crystal & space group & case & functional & remark & calculated VBM–CBM gap [eV] & measured \\
\hline
Ag3In2Sn3 & R-3m & - & HISS & doubtful: it relaxed to a cell whose proportions differ from the given one's by over 8% & 0.00 & - \\
RbK4AuAs2 & R-3m & - & optB86b-vdW & - & 0.70 & - \\
InGaAl5P7 & R3m & +2% biaxial strain in (0001), no Poisson relaxation & revPBE0 & - & 2.76 & - \\
Hf2SnS4Te2 & P3m1 & -2.4% (0001) biaxial strain & HSE12s & - & 0.00 & - \\
AgAlIBr3 & P1 & - & r²SCAN & - & 3.60 & - \\
SrAuO2 & C2/m & uniaxial strain ε = -1% along [010] & r2SCAN0 & - & 3.91 & - \\
C6H2Cl2O4 & P21/c & under 6 GPa & TASK & - & 1.04 & - \\
Nb4Mo2Si3Ge & Cm & - & r²SCAN & - & 0.00 & - \\
W3C2 & Cmcm & - & HISS & - & 0.00 & - \\
RhAgNiAl5 & P3m1 & - & WC & - & 0.00 & - \\
RbGaHf2O6 & P4/mmm & +1.5% (110) biaxial strain & HSE06@PBE & - & 3.22 & - \\
HfPtSSe3 & Pm & - & LAK & - & 0.77 & - \\
In3GaS4 & Cm & +2% biaxial strain in the (100) plane, other dimensions held & TPSSh & - & 1.26 & - \\
ZnSnN2 & P21/c & - & r2SCAN+D3(BJ) & - & 0.50 & - \\
ZnInF6 & R-3 & +2.4% uniaxial strain along [0001], other dimensions held & PBEsol & - & 0.00 & - \\
CdS & R3m & under 4.5 GPa & PBEsol+D3(BJ) & - & 1.38 & CdS (phase not stated) at ambient pressure: band gap 2.47 eV (hexagonal, 6mm symmetry) \\
BiInSe3 & R3m & - & r2SCAN+D4 & - & 1.07 & BiInSe3 (alloy, R-3m): band gap 0.85 eV (film, optical) \\
LaCdIn5 & P4/mmm & - & rev-vdW-DF2 & - & 0.00 & - \\
AuOF & C2/m & - & HISS & - & 0.00 & - \\
MnBeSe2 & P-4m2 & ↑↑↓ & LDA & - & 0.78 & - \\
C2H7ClN4O4Te & P-1 & - & HISS & - & 3.63 & - \\
Sn2Si4GeC & Pm & shear strain of +1.12% between the [001] and [010] directions & PBEsol & - & 0.00 & - \\
GaAl4As4Sb & Imm2 & +1.5% (001) biaxial strain & r²SCAN & - & 1.26 & - \\
Fe2Co7Pd3 & Cm & - & HSE12s & - & 0.00 & - \\